Calculated properties

With PBE, we obtain for Bi2RuAlO6 (Fm-3m) (at 6 GPa) (remark: doubtful) a net spin moment of 0.0 μB/atom. With PET-OMAD-S+D3(BJ) (machine-learned potential), we obtain for PbSi7C8 (Pm) (remark: without LO-TO splitting) a highest-frequency Γ mode without LO–TO splitting of 939 cm^-1. With optB88-vdW, we obtain for Pb2SnSe3 (Fmmm, #69) (remark: doubtful: it includes the strain energy of another functional's geometry) a total energy with respect to the P2/m-ordered phase of 2.339 meV atom⁻¹. Calculations on ordered Rb0.5Li0.5Au (P4/mmm, #123) (pressure: 4 GPa) with PBE+D3(BJ) yield a near-Fermi-level density of states (DOS, window half-width ≈ 0.2 eV) of 0.223 states/eV per atom. Calculations on YNi2Ge2 (I4/mmm, #139) with PBEsol yield a near-Fermi-level density of states (DOS, window half-width ≈ 0.2 eV) of 0.677 states/eV per atom. Calculations on PdPtNi2 (P4mm, #99) with rSCAN yield a near-Fermi-level density of states (DOS, window half-width ≈ 0.2 eV) of 0.956 states/eV per atom, an average Fermi velocity of 3.493 10⁵ m/s, a near-E_F spin polarization of -61.29 % and a largest on-site spin moment of 0.865 Bohr magnetons. With AM05, we obtain for GaBP2 (P-4m2, #115) an average volume per atom of 16 Å3/atom. With PET-MAD-S 1.6 (machine-learned potential), we obtain for LiI (P63mc) (-2.25% biaxial strain in the (0001) plane) a strain energy per atom of 1.852 meV atom⁻¹ and an avg. in-plane stress (+ = tension) of -0.459 GPa. Calculations on Pt3Al7 (Im-3m, #229) (under biaxial strain of -3% in the (110) plane) with LDA yield a near-Fermi-level density of states (DOS, window half-width ≈ 0.4 eV) of 0.250 states/eV per atom and an avg. in-plane stress (+ = tension) of -7.407 GPa. With revPBE, we obtain for BaPbZr2O6 (P4/mmm, #123) (remark: doubtful) a hole effective mass (harmonic mean over directions) of 1.545 m_0. As measured, TaSe2 (P63/mmc) has a volume of 21.75 Å³/atom (diffraction). With LDA, we obtain for 1T-tantalum(IV) selenide an average volume per atom of 21 Å3/atom. With PBEsol, we obtain for lithium indium ditelluride (P3m1, #156) (remark: doubtful) a Hill-averaged shear modulus G_H of 8.47 GPa, a Young's modulus (Voigt–Reuss–Hill average) of 22.77 GPa, a second-order elastic constant C11 of 43.82 GPa, a second-order elastic constant C12 of 26.52 GPa, a second-order elastic constant C13 of 12.76 GPa and a second-order elastic constant C33 of 34.08 GPa. Calculations on orthorhombic YBa2Cu3O7 (shear strain of +0.75% between the [010] and [100] directions) with r2SCAN yield a theoretical band gap E_g of 0.0 eV. With GW (G₀W₀@PBE), we obtain for Zr2Fe2AsI (R3m, #160) (pressure: 2.5 GPa) a theoretical smallest valence-to-conduction band gap at the same k-point of 0.386 eV. With PBE, we obtain for HfTi3NbN5 (R3m) an enthalpy of formation of -1.6 eV/atom. With PET-OMat-S (machine-learned potential), we obtain for VPtSe4 (C2/m, #12) (remark: doubtful: it includes the strain energy of another functional's geometry) an enthalpy of formation of -0.4 eV/atom. Calculations on copper(I) tetrathiophosphate (P21, #4) with rSCAN (remark: doubtful: it includes the strain energy of another functional's geometry) yield a total energy with respect to the Pmn21-ordered phase of 134.2 meV atom⁻¹. Calculations on Ru2Rh3Co3 (P3m1) with PET-OMat-S (machine-learned potential) yield an average volume per atom of 13 Å3/atom. Calculations on Al2NI (P-6m2, #187) (using the Ga2NI cell parameters) with HSE06 yield a theoretical band gap E_g of 0.0 eV. With PBE, we obtain for ordered In0.5Sc0.5N (P-4m2, #115) an electron effective mass m* of 0.26 m_0. With PBEsol, we obtain for Co2ZrSi2 (I4/mmm, #139) (under biaxial strain of -3% in the (001) plane) a N(E_F) of 0.440 states/eV per atom, a strain energy per atom of 29.61 meV atom⁻¹ and an avg. in-plane stress (+ = tension) of -12.67 GPa. With r2SCAN, we obtain for CdAl2O4 (Imma) a theoretical smallest valence-to-conduction band gap at the same k-point of 2.825 eV. With PET-MAD-S 1.6 (machine-learned potential), we obtain for ordered Ga0.8In0.2As0.4Sb0.6 (R3m, #160) a second-order elastic constant C44 of 26.88 GPa. Calculations on Hg3SbAs (Cmme) (at 1.5 GPa) with PBEsol yield a near-Fermi-level density of states (DOS, window half-width ≈ 0.2 eV) of 0.359 states/eV per atom.